Computed values

As measured, Na2MoO4 (Fd-3m) has an optical gap of 4.57 eV (absorption edge from [F(R)hv]^2 plot, UV-Vis diffuse reflectance).
Q: What does DFT-HSE06 give for γ-disodium molybdate?
A: The calculated Eg^dir is 5.69 eV and the calculated band gap including spin-orbit coupling is 5.66 eV.

Q: What does DFT-HSE06 give for Bi3Mn2SbSeS7 [Cm]?
A: The calculated Eg^dir is 1.92 eV.

Task: estimate the r2SCAN+rVV10 result for B14As3P11 [P3m1, No. 156].
Answer: calculated Eg^dir 2.36 eV

Q: What does DFT-HSE06 give for CaGeO3 (calcium metagermanate) [R-3, No. 148]?
A: The calculated Eg^dir is 6.15 eV.

Q: What does DFT-HSE06 give for WZn3N4 [P6_3mc, No. 186]?
A: The calculated Eg^dir is 4.04 eV and the ρ is 7.37 g/cm^3.

Q: What does DFT-HSE06 give for MgCs4S3 [P-1, No. 2]?
A: The calculated Eg^dir is 2.78 eV and the calculated band gap including spin-orbit coupling is 2.78 eV.

Task: estimate the DFT-HSE06 result for Mg3B14C6N8 [P-3, No. 147].
Answer: calculated Eg^dir 2.58 eV

Task: estimate the DFT-HSE06 result for PtSr5Se4 [R-3m, No. 166].
Answer: calculated Eg^dir 2.42 eV and calculated band gap including spin-orbit coupling 2.00 eV

Task: estimate the DFT-HSE06 result for Bi4Ba6O [P4/mnc, No. 128].
Answer: calculated Eg^dir 0.33 eV

Q: What does DFT-HSE06 give for Ba4Nb2O9 [P63/m]?
A: The calculated Eg^dir is 5.16 eV.

Experimentally, SiC (cubic, F-43m) has a smallest direct gap of 6.0 eV (300 K). Experimentally, SiC (α (6H), P63mc) has a density of 3.2 g/cm³.
Task: estimate the DFT-HSE06 result for SiC [P42/mnm].
Answer: calculated Eg^dir 3.83 eV, ρ 3.11 g/cm^3 and E_hull (compound itself excluded from the hull) 88 meV/atom

Q: What does PBE0 give for Hf2ThO6 [P-31m, No. 162]?
A: The calculated Eg^dir is 6.95 eV, the calculated band gap including spin-orbit coupling is 6.91 eV, the ρ is 8.97 g/cm^3 and the E_hull (compound itself excluded from the hull) is 104 meV/atom.

Q: What does DFT-HSE06 give for Sr2Ba2GeTe2 [Fdd2, No. 43]?
A: The calculated Eg^dir is 1.28 eV and the calculated band gap including spin-orbit coupling is 1.23 eV.

When Hf3N4 (I-43d) is measured, the band gap is 2.05 eV (soft X-ray absorption and emission spectroscopy).
Task: estimate the DFT-r2SCAN result for Hf3N4 [Cmcm].
Answer: calculated Eg^dir 0.54 eV

Task: estimate the DFT-r2SCAN result for Ga3Al2O10As [R-3, No. 148].
Answer: calculated Eg^dir 2.91 eV

Task: estimate the DFT-HSE06 result for PbCaSiO5 [C2/c, No. 15].
Answer: calculated Eg^dir 3.53 eV